DFT results

Crystal	Space group	System	Functional	Result	lab value
MoLiC2	R-3m	-	LDA	density of electronic states g(E) within roughly 0.2 eV on either side of the Fermi level 0.362 states/eV per atom; mean magnitude of the group velocity on the Fermi surface 4.363 10⁵ m/s	-
zirconium titanate	I-4m2	Pd dopant on a Ti site, 1-in-5 replacement	PBEsol	calculated maximum gap around the Fermi energy 1.366 eV; calculated energy gap between occupied and unoccupied states 1.366 eV	undoped ZrTiO4 (alloy, Pbcn): band gap 3.65 eV (diffuse reflectance at room temperature)